trigonal BaGa2H2 (P-3m1)
functional: vdW-DF-cx
volume: 17.1 Å³ per atom
expt.: volume = 17.40 Å³/atom (diffraction)

HfTiTaN3 (P3m1)
functional: SevenNet-l3i5 (machine-learned potential)
lowest optical phonon at the zone centre (negative if imaginary): 79.78 cm⁻¹

monoclinic ordered AlTa0.5Nb0.5Se4 (C2/m)
functional: PBEsol
volume: 21.9 Å³ per atom

hexagonal WVSe2Te2 (P-6m2), in the WMoSe2Te2 lattice
functional: r²SCAN
theoretical band gap: 0.00 eV

HfCo6Ge3Si3 (P-6m2), at 6 GPa
functional: PBEsol
volume: 11.9 Å³ per atom

MgB2TiO6 (R-3), -1.6% biaxial strain in the (11-20) plane
functional: SevenNet-0 (machine-learned potential)
energy relative to the unstrained cell: 4.017 meV/atom
mean in-plane stress, positive in tension: -4.440 GPa

Mg2CdZn3O6 (Cm), -0.75% uniaxial strain along [001]
functional: r²SCAN
remark: doubtful: two programs disagree under PBEsol
hole mass (harmonic mean over directions): 0.911 m_e

orthorhombic TiPtSi (Pnma), +2% (010) biaxial strain, out-of-plane dimension fixed
functional: PET-MAD-S 1.6 (machine-learned potential)
energy relative to the unstrained cell: 14.60 meV/atom
mean in-plane stress, positive in tension: 7.514 GPa

tetragonal ordered W0.5Mo0.5O3 (P4mm), at 4.5 gigapascals
functional: PBE
lowest optical phonon at the zone centre (negative if imaginary): -259.7 cm⁻¹

trigonal TiNbVN3 (P3m1), -0.8% isotropic strain within the (11-20) plane
functional: PBE
density of states within about 0.2 eV of the Fermi level: 0.434 states/eV per atom
energy relative to the unstrained cell: 2.774 meV/atom
mean in-plane stress, positive in tension: -5.644 GPa

orthorhombic Ca2Ni2ZnPb6 (Cmcm)
functional: PBE
magnetic moment: 0.00 μB per atom

VTe2, sheet, +0.75% uniaxial strain in its plane, at right angles to a shortest lattice vector
functional: PBE
remark: doubtful
density of states within about 0.2 eV of the Fermi level: 0.622 states/eV per atom
spin polarisation near the Fermi level: 14.53 %

GaAlSbAs (R3m)
functional: LDA
remark: without LO-TO splitting
highest zone-center phonon: 330 cm⁻¹

W2S3Se (Cm)
functional: PBE0@PBE
theoretical band gap: 1.98 eV

CoPd (R-3m)
functional: rSCAN
magnetic moment: 1.13 μB per atom
expt.: CoPd (Fm-3m): saturation moment per atom = 1.16 μB (extrapolated to 0 K and infinite field, magnetic induction)

Cd2Zn2S3Se (P3m1)
functional: PBE+D3(BJ)
formation energy: -0.74 eV per atom

MnGa2GeO6 (P-6m2)
functional: PBEsol
magnetic moment: 0.44 μB per atom

AuCu3-type YIn3
functional: CHGNet 0.3.0 (machine-learned potential)
longitudinal speed of sound in a polycrystal: 2.774 km/s
transverse speed of sound in a polycrystal: 0.845 km/s
elastic Debye temperature: 97.80 K

cubic ordered Al0.75In0.25P (P-43m), under uniaxial strain of +1% in the [001] direction, other dimensions fixed
functional: PBEsol
remark: without LO-TO splitting
highest zone-center phonon: 419 cm⁻¹

ordered AlSe0.5S0.5, two-dimensional structure, biaxially strained in plane by +2%
functional: PET-OMat-S (machine-learned potential)
energy relative to the unstrained cell: 6.779 meV/atom
mean in-plane stress, positive in tension: 1.758 N/m

triclinic ordered In0.25Ga0.25Al0.5N (P1)
functional: PBEsol
theoretical band gap: 1.64 eV

Ba2LaTaO6 (R-3), at 8 GPa
functional: PBE
change in volume: -5.682 %

tetragonal HfTiVN3 (I4mm), +2.4% (001) biaxial strain, out-of-plane dimension fixed
functional: r²SCAN
density of states within about 0.2 eV of the Fermi level: 0.559 states/eV per atom
energy relative to the unstrained cell: 25.82 meV/atom
mean in-plane stress, positive in tension: 15.77 GPa

hexagonal ordered Cd0.5Zn0.5Se (P63mc), +3% isotropic strain within the (0001) plane
functional: r²SCAN
theoretical smallest direct gap: 1.210 eV
expt.: unstrained Cd0.5Zn0.5Se (alloy, F-43m): band gap = 2.1 eV (experimental value quoted from Adachi's 2009 compilation)